Calculated properties

compound; symmetry; case; theory; remark; result; experiment
IrNiCuS4; Imma; Mn at the Ni position, 1 of 4 replaced; vdW-DF; -; "DOS near E_F (about ±0.4 eV) 0.513 states/eV per atom; degree of spin polarisation around E_F 2.39 %; total spin moment per cell 2.871 Bohr magnetons; largest local spin magnetic moment μ_spin 3.143 Bohr magnetons"; -
CuMgSb; Cmc21; -; r²SCAN; -; "length of lattice vector a 4.338 Å; lattice parameter b 7.514 Å; length of lattice vector c 7.182 Å"; -
CsLiCu2Br4; I222; neutral Cs interstitial, 32-atom cell, from the pure elements; TM; doubtful: it includes the strain energy of another functional's geometry; E_form -0.26 eV; -
YTiO3; R3c; -; MS1; -; formation energy -3.38 eV atom⁻¹; -
Ga2NAs; Pm; neutral Ga monovacancy (site 3 of 6), 24-site supercell; r2SCAN+D3(BJ); -; DOS near E_F (about ±0.4 eV) 0.187 states/eV per atom; -
Cu2Ir4Zr3Hf3; C2/m; -; SevenNet-0 (machine-learned potential); doubtful: it relaxed to a cell whose proportions differ from the given one's by over 8%; cell volume per atom 17.8 Å^3/atom; -
Ge2SbTe4(110); C2/m; 7.8 Å slab; LDA; -; WF 4.80 eV; -
PbLaCsF6; P3; neutral H interstitial, 27-atom cell, chemical potentials of the pure elements; r²SCAN; -; E_form 2.20 eV; -
YbLaH2O4; Pm; -; r²SCAN; doubtful; directional harmonic mean hole mass ⟨1/m_h*⟩⁻¹ 2.057 m0; -
RaCdSbF; P4/nmm; neutral Cd-on-Sb antisite, 32-atom cell; r²SCAN; doubtful; "total spin moment per cell 1 Bohr magnetons; largest local spin magnetic moment μ_spin 0.167 Bohr magnetons"; -
RhPd2In6; P-3m1; -; r²SCAN; -; theoretical band gap E_g 0.00 eV; -
hexagonal perovskite Nb4Ba5O15; -; Hf at the Nb position (3-fold site), 1 of 4 replaced; MACE-MPA-0 (machine-learned potential); -; substitution energy -0.49 eV; -
HgAg2SiS4; I-42m; Ga at the Hg position, 1 of 4 replaced; HSEsol; -; "theoretical largest spacing between adjacent energy levels near the Fermi level 0.659 eV; theoretical energy gap between occupied and unoccupied states 0.000 eV"; -
pyrite-type FeTe2; Pa-3; (001) surface, 15.4 Å film; r²SCAN; -; surface formation energy 0.75 J m⁻²; -
A15 V3Pd; Pm-3n; Ru substituting for V, 1 in 24; PBEsol; -; substitution energy -0.16 eV; -
zirconium(IV) selenide(100); Pca21; 10.0 Å slab; HSE06@PBE; -; E_vac − E_VBM 4.57 eV; ZrSe2 (P-3m1): ionisation energy = 6.12 eV (single crystal, (001) face, photoemission)
Heusler-type trimanganese silicide; -; Cr at the Si position, 1 of 8 replaced; PBEsol; doubtful: two programs disagree under PBEsol; substitution energy 1.38 eV; -
bismuth sulphide(0001); R-3c; 6.2 Å slab; PBEsol; -; theoretical band gap E_g 1.16 eV; bulk Bi2S3 (phase not stated): band gap = 1.3 eV (direct, approximate)
Hf3ZnO; Cmcm; -; PBEsol; -; "DOS near E_F (about ±0.2 eV) 0.595 states/eV per atom; Voigt–Reuss–Hill shear modulus 84.51 GPa; isotropic Young's modulus in the Voigt–Reuss–Hill (VRH) scheme 215.7 GPa; Hill-averaged Poisson ratio 0.276; speed of sound (longitudinal, polycrystalline) 4.601 km/s; polycrystalline transverse sound velocity 2.559 km/s"; -
K4MnCl6; Im-3m; -; HSE06; -; "theoretical largest spacing between adjacent energy levels near the Fermi level 4.640 eV; theoretical energy gap between occupied and unoccupied states 4.640 eV; largest local spin magnetic moment μ_spin 4.627 Bohr magnetons"; -
Sn3S3Se2Te; Cm; -; HSE06+D3; -; theoretical direct band gap 0.809 eV; -
Pd3V4; P6/mmm; -; mBEEF; doubtful: it includes the strain energy of another functional's geometry; formation energy -0.06 eV atom⁻¹; -
Zr2HfCa3N6; C2/m; -; PBEsol; -; "directional harmonic mean hole mass ⟨1/m_h*⟩⁻¹ 0.387 m0; Voigt–Reuss–Hill shear modulus 134.7 GPa; isotropic Young's modulus in the Voigt–Reuss–Hill (VRH) scheme 322.3 GPa; Hill-averaged Poisson ratio 0.196; speed of sound (longitudinal, polycrystalline) 7.671 km/s"; -
ordered Ge0.5Si2.5C; P3m1; N at the C position (next to 4 Si), 1 of 8 replaced; r²SCAN; -; "length of lattice vector a 3.443 Å; length of lattice vector c 11.77 Å; mean dopant-site bond length (CN = 4) 2.052 Å; atomic volume change ΔΩ/Ω_0 0.343 %"; -